First-principles data

DFT (PBEsol) run on orthorhombic bismuth sulfide [Pccn], +1.6% (001) biaxial strain finished: volume per atom = 28 Å³/atom; vs observed: unstrained Bi2S3 (Pnma): volume 25.35 Å³/atom (diffraction)
DFT (PBEsol) run on trigonal CsGeSbCl6 [P312] finished: formation energy from the elements = -1.2 eV/atom
DFT (r2SCAN) run on trigonal Cs2LiMnI6 [P-3m1] finished: net spin moment = 0.4 μB/atom
SevenNet-l3i5 (machine-learned potential) run on Sc4SiGe3 [Cm] (remark: without LO-TO splitting) finished: top zone-centre optical mode = 299 1/cm
HSE06+D3 run on rhombohedral carbon diselenide [R-3c], at 1 gigapascals finished: cell parameter a = 12.27 Å, lattice parameter c = 15.76 Å, crystal density = 3.298 g/cm^3, nearest-neighbor distance averaged over all atoms = 1.685 Å, mean radius of the first coordination shell around the selenium site = 1.685 Å
HSE12 run on tetragonal CuTa2Sb3 [P-4m2] finished: electronic density of states near the Fermi level (within about 0.2 eV) = 0.409 states/eV per atom, G_VRH = 85.70 GPa, Young's modulus (Voigt–Reuss–Hill average) = 214.1 GPa, single-crystal elastic constant C11 = 206.8 GPa, single-crystal elastic constant C12 = 108.4 GPa, single-crystal elastic constant C13 = 95.55 GPa
DFT (r2SCAN) run on AuBiS2 [R-3m] finished: formation energy from the elements = -0.1 eV/atom
HSE06+D3(BJ) run on C14H14N4Se4 [P-1] finished: calculated smallest valence-to-conduction band gap at the same k-point = 0.463 eV